First-principles data

At the r²SCAN+rVV10 level, the MgLaTlTeO6 (201) surface in P4/nmm shows a surface energy of 1.14 J/m². According to r2SCAN, TaCuO3 in C2/m has a density of 6.69 g/cm³, an energy above competing phases of 47 meV/atom and a cohesive energy of 6.35 eV/atom. According to r2SCAN, LaPaO4 in I41/amd has an energy of formation of -3.95 eV per atom. At the r²SCAN+U+rVV10 level, Cr12Ge6O27Cl4F2 in C2 shows a volume of 14.5 Å³ per atom. According to r2SCAN, the (11-20) surface of PtIn in P63/mmc has a surface energy of 1.14 J/m². At the r²SCAN+rVV10 level, Cu7Te6 in P-3m1 shows a volume of 22.0 Å³ per atom. At the r²SCAN+rVV10 level, Bi14Ni14Y16CsTe4 in Pm shows a density of 7.79 g/cm³, an energy above competing phases of 14 meV/atom, a cohesive energy of 4.65 eV/atom and a states at Fermi level of 0.07 per eV per atom. At the r²SCAN+rVV10 level, the AlBe2CuTe4 (102) surface in I-42m shows a surface energy of 0.55 J/m². According to a fit to the RPA's screening (on r²SCAN's bands), monoclinic Li3BN2 has an inverse range of the screening of 1.30 Å⁻¹. According to r2SCAN, Hf9N10 in P2/m has a calculated band gap of 0.00 eV. According to PBEsol, TaCu5La2Ba4O14 in P4/mbm has an energy of formation of -2.22 eV per atom. According to r²SCAN+rVV10, Nb3TeBrCl6 in P3m1 has an energy of formation of -1.47 eV per atom. At the r²SCAN+rVV10 level, Hg5Te4Se in R3m shows a net moment of 0.00 μB per atom. At the r²SCAN+rVV10 level, the (110) surface of Sr2SnSe4 in Ama2 shows an ionization potential of 6.23 eV. According to r2SCAN, Ba2AlTaO6 in R-3m has a density of 7.16 g/cm³, an energy above competing phases of 37 meV/atom and a cohesive energy of 6.51 eV/atom. At the r2SCAN level, the (110) surface of CuBe in Pm-3m shows a work function of 5.13 eV. At the r²SCAN+rVV10 level, HP3-SiS2 shows a volume of 21.6 Å³ per atom. In the lab, SiS2 (I-42d) shows a volume of 21.34 Å³/atom (diffraction). At the r2SCAN level, the SnAlLaBaO6 (110) surface in F-43m shows a surface energy of 1.40 J/m². According to r2SCAN, WMoGa2B2 in Pmmn has a bulk modulus of 236 GPa. At the r2SCAN level, VSbO5 in Pnna shows a net moment of 0.00 μB per atom. According to r2SCAN, the (101) surface of NiPd3 in P4/mmm has a work function of 4.77 eV. According to r2SCAN, Al4Mg19Sr6 in F-43m has an energy of formation of -0.12 eV per atom. At the r2SCAN level, the Zn4Sr (103) surface in I4/mmm shows a surface energy of 0.83 J/m². At the r²SCAN+rVV10 level, Sr3Ge2Si2Te in I-42m shows an energy of formation of -0.84 eV per atom. According to HSE06, LiSrYbAlSbSe2 in P63/mmc has a calculated band gap of 1.40 eV. At the an optimally tuned hybrid (PBE-based, with a spin-orbit correction) level, V3GaO9 in C2/c shows a calculated excess of the least direct gap over the band gap, by the optimally tuned hybrid of 0.04 eV. At the r2SCAN level, MoTiCu4Cs2Te4Se4 in C2 shows an energy of formation of -0.70 eV per atom. According to HSE06, SrCs2Sb4O12 in R-3 has a calculated band gap of 4.64 eV. According to r2SCAN, the AgSbO3 (110) surface in F-43m has an ionization potential of 6.40 eV. According to r²SCAN+rVV10, In2La5K2Te6 in R-3m has a density of 5.43 g/cm³, an energy above competing phases of 76 meV/atom, a cohesive energy of 4.38 eV/atom and a states at Fermi level of 0.38 per eV per atom. According to r2SCAN, the Sn24Pb2Cu27Sb4 (001) surface in C2/m has an adsorption energy of H by r2SCAN of 0.19 eV. According to r2SCAN, Ga4In2PtNi2 in P-3m1 has an energy of formation of -0.39 eV per atom.